First-principles data

rock-salt SrO (space group Fm-3m), on the r2SCAN structure by r²SCAN with independent particles and G0W0's gap, where absorption reaches 1 per μm (remark: by direct transitions alone, 0.13 eV above the indirect gap) → computed opt. band gap 5.74 eV; vs experiment: band gap = 5.8 eV
SrHfO3 (space group Pnma), on the r2SCAN structure by G0W0 and the Bethe-Salpeter equation, for the lowest exciton, which may be dark or indirect → computed opt. band gap 6.00 eV; vs experiment: SrHfO3 (Pnma): band gap = 6.1 eV (film, spectroscopic ellipsometry)
spinel Sn3N4 (space group Fd-3m), on the r2SCAN structure by G0W0 and the Wannier-Mott model, for the lowest exciton, which may be dark or indirect (remark: with the binding by the Wannier–Mott model) → computed opt. band gap 1.55 eV; vs experiment: band gap = 1.55 eV (γ, spinel)
antifluorite Na2Se, on the r2SCAN+rVV10 structure by G0W0 and the Bethe-Salpeter equation, for the lowest exciton, which may be dark or indirect → computed opt. band gap 3.89 eV
YVO4 (space group I4_1/amd), on the r2SCAN structure by r²SCAN with independent particles and HSE06's gap, where absorption reaches 1 per μm → computed opt. band gap 4.85 eV; vs experiment: band gap = 3.8 eV (zircon, single crystal, optical absorption and reflectance)
zinc-blende ZnS (space group F-43m), on the r2SCAN structure by r²SCAN with independent particles and G0W0's gap, where absorption reaches 1 per μm → computed opt. band gap 3.75 eV; vs experiment: band gap = 3.7 eV (zincblende, 300 K)
NaAsS2 (space group P2_1/c), on the r2SCAN structure by r²SCAN with independent particles and HSE06's gap, where absorption reaches 1 per μm → computed opt. band gap 2.23 eV; vs experiment: band gap = 2.23 eV
ferroelectric LiNbO3 (space group R3c), on the r2SCAN structure by r²SCAN with independent particles and HSE06's gap, where absorption reaches 1 per μm (remark: by direct transitions alone, 0.07 eV above the indirect gap) → computed opt. band gap 5.10 eV; vs experiment: band gap = 4.0 eV (approximate)
PtSe2 (space group P-3m1), on the r2SCAN structure by r²SCAN with independent particles and HSE06's gap, where absorption reaches 1 per μm (remark: by direct transitions alone, 0.42 eV above the indirect gap) → computed opt. band gap 1.27 eV; vs experiment: PtSe2 (1T, P-3m1): band gap = 0.62 eV (film, bilayer, scanning tunneling spectroscopy)
diamond-cubic Ge, on the r2SCAN structure by r²SCAN with independent particles and HSE06's gap, where absorption reaches 1 per μm → computed opt. band gap 0.87 eV
monazite-type SrSeO4, on the r2SCAN structure by r²SCAN with independent particles and HSE06's gap, where absorption reaches 1 per μm → computed opt. band gap 6.68 eV
perovskite TbScO3, on the r2SCAN structure by G0W0 and the Bethe-Salpeter equation, for the lowest exciton, which may be dark or indirect (remark: 4f levels left out) → computed opt. band gap 6.42 eV; vs experiment: TbScO3 (Pnma): optical gap = 5.61 eV (extrapolated as a direct edge, at an unstated temperature, by spectroscopic ellipsometry, on a film)
BiSeI (space group Pnma), on the r2SCAN+rVV10 structure by r²SCAN+rVV10 with independent particles and HSE06's gap, where absorption reaches 1 per μm → computed opt. band gap 2.23 eV; vs experiment: optical gap = 1.28 eV (optical absorption)
α-Al2O3, on the r2SCAN structure by r²SCAN with independent particles and HSE06's gap, where absorption reaches 1 per μm → computed opt. band gap 8.14 eV; vs experiment: band gap = 8.8 eV (α (sapphire))
hexagonal LaBr3 (space group P63/m), on the r2SCAN+rVV10 structure by r²SCAN+rVV10 with independent particles and HSE06's gap, where absorption reaches 1 per μm → computed opt. band gap 4.73 eV; vs experiment: band gap = 5.9 eV
KTaO3 (space group Pm-3m), on the r2SCAN structure by G0W0 and the Bethe-Salpeter equation, for the lowest exciton, which may be dark or indirect (remark: estimated for the indirect exciton, with the direct one at 4.36 eV) → computed opt. band gap 3.65 eV; vs experiment: band gap = 3.5 eV (perovskite)